Simulation summary

* orthorhombic tungsten ditelluride, free-standing 2D crystal, 2 layers: DFT (LDA) E_vac − E_F 4.56 eV; vs experiment: WTe2 (Pmn21): work function = 4.9 eV ((001) face, laser ARPES)
* dinickel boride [I4/mcm, no. 140], (1 0 0) surface plane, 5.0 Å film: DFT-r2SCAN E_vac − E_F 4.35 eV
* InSc5N6 [C2/m, no. 12], (1 0 0) surface plane, 4.8 Å film: DFT-PBE E_vac − E_F 3.05 eV
* FeTi, thin (110)-oriented layer, about 12 Å thick, with Ru for the outermost Fe: DFT-PBEsol E_vac − E_F 4.79 eV
* CuW [Cmme, no. 67], (0 1 0) surface plane, 8.2 Å film: DFT-PBE E_vac − E_F 4.51 eV
* WTa [Cmm2, no. 35], (0 1 0) surface plane, 9.2 Å film: DFT (LDA) E_vac − E_F 4.62 eV
* PtAl, (110) film, about 13 Å thick, with Ga for the outermost Al: DFT-PBEsol E_vac − E_F 4.80 eV
* TiGeSi [F222, no. 22], (1 1 0) surface plane, 6.4 Å film: DFT-PBE E_vac − E_F 4.59 eV
* NiCoGeSi [P21, no. 4], (1 0 0) surface plane, 13.7 Å film: DFT-PBEsol E_vac − E_F 4.75 eV
* β-tin silicon, (0 0 1) surface plane, 6.6 Å film: DFT-r2SCAN E_vac − E_F 4.35 eV; vs experiment: Si (Fd-3m): work function = 4.85 eV (single crystal, (001) face, 2x1 reconstructed clean surface)
* AgCuNiSn [F-43m], (110) surface, 4.4 Å film: DFT (LDA) E_vac − E_F 4.54 eV
* SrCu2O3 [Pmmn], (100) surface, 6.0 Å film: DFT-PBE E_vac − E_F 4.03 eV
* orthorhombic chromium arsenide, (0 1 0) surface plane, 3.6 Å film: DFT-r2SCAN E_vac − E_F 5.30 eV
* manganese thiogallate, free-standing 2D crystal: DFT (LDA) (remark: doubtful) E_vac − E_F 5.81 eV
* ZrHf3CN [Amm2, no. 38], (0 1 0) surface plane, 15.1 Å film: DFT-PBEsol E_vac − E_F 3.45 eV
* NiPtGe2 [P21/m, no. 11], (0 1 0) surface plane, 7.3 Å film: DFT (LDA) E_vac − E_F 4.78 eV
* CuAl [R-3m, no. 166], (11-20) surface plane, 9.7 Å film: DFT (LDA) E_vac − E_F 4.31 eV
* InNi2Ti2 [P42/mnm, no. 136], (1 0 0) surface plane, 6.8 Å film: DFT-PBEsol E_vac − E_F 4.02 eV
* LiSc2Pt [Fm-3m], (110) surface, 6.9 Å film: DFT-r2SCAN E_vac − E_F 3.50 eV
* Pb5Sb [R32], (10-10) surface, 3.4 Å film: DFT (LDA) E_vac − E_F 4.03 eV
* D03 W3Ta, (1 1 0) surface plane, 4.5 Å film: DFT-PBEsol E_vac − E_F 4.62 eV
* LaIrSi3 [I4mm], (100) surface, 4.3 Å film: DFT-PBE E_vac − E_F 3.97 eV
* Mo [Im-3m], (110) surface, 6.6 Å film: DFT-PBE E_vac − E_F 4.67 eV; vs experiment: work function = 4.95 eV ((110) face)
* delta-WN [P-6m2], (11-20) surface, 10.0 Å film: DFT-r2SCAN E_vac − E_F 4.46 eV; vs experiment: WN (phase not stated): work function = 5 eV
* TaS [P-6m2], (11-20) surface, 6.5 Å film: BLYP E_vac − E_F 3.43 eV
* L10 AuPd, (1 1 0) surface plane, 8.0 Å film: DFT-PBEsol E_vac − E_F 5.43 eV
* palladium [Fm-3m, no. 225], (1 1 1) surface plane, 17.9 Å film: revPBE E_vac − E_F 4.98 eV; vs experiment: work function = 5.55 eV ((111) face)
* bulk Janus 3R-MoSSe, free-standing 2D crystal, 4 layers: DFT-PBE (remark: doubtful) E_vac − E_F 3.65 eV
* RhThSi3 [I4mm, no. 107], (1 0 0) surface plane, 6.4 Å film: DFT-r2SCAN E_vac − E_F 3.86 eV
* D023 zirconium trialuminide, (1 0 0) surface plane, 10.0 Å film: BLYP E_vac − E_F 3.55 eV; vs experiment: ZrAl3 (phase not stated): work function = 3.31 eV (1400 K, approximate)
* iridarsenite (IrAs2) [P21/c], (001) surface, 11.4 Å film: DFT-PBEsol E_vac − E_F 4.79 eV
* W2Ti [Fmmm, no. 69], (1 0 0) surface plane, 4.7 Å film: DFT-r2SCAN E_vac − E_F 3.60 eV